Computed values

Within PBEsol, AlB2-type CrB<sub>2</sub> (remark: without LO-TO splitting) is found to have a highest Γ-point phonon frequency of 949 cm⁻¹.
RuSbS [P21/c] was studied in HSE06, where its calculated energy gap equals 1.54 eV.
Within HSE06, In2 Sn1 [C2/m, #12] (remark: doubtful: it relaxed to a cell whose proportions differ from the given one's by over 8%) is found to have a N(E) within ~0.2 eV of E<sub>F</sub> of 0.403 states/eV per atom.
Within HSE12s, TaNbP2 [Pmm2] (-0.75% biaxial strain in the (010) plane) is found to have a N(E) within ~0.2 eV of E<sub>F</sub> of 0.070 states/eV per atom, an E(ε) − E(0) of 1.997 meV/atom and an average in-plane stress (σ<sub>xx</sub> + σ<sub>yy</sub>)/2 (tensile > 0) of -2.858 GPa.
Within LDA, YZn2AlSi [Imm2] is found to have a N(E) within ~0.2 eV of E<sub>F</sub> of 0.316 states/eV per atom.
Within LDA, Ga1 Mn2 Ti1 [Fm-3m, #225] is found to have a N(E) within ~0.2 eV of E<sub>F</sub> of 0.633 states/eV per atom, a Fermi velocity averaged over the Fermi surface of 1.984 10⁵ m/s, a DOS spin polarization near E<sub>F</sub> of -79.58 % and a maximum spin magnetic moment on a single atom of 1.580 μ_B.
Within RPA@r²SCAN, PtPdAgSb [F-43m] is found to have a heat of formation of -0.25 eV per atom.
Within mBEEF, S1 Zr1 [P4/nmm, #129] is found to have a cell volume per atom of 18.1 A^3/atom. As measured, it has a volume of 19.88 Å³/atom (diffraction).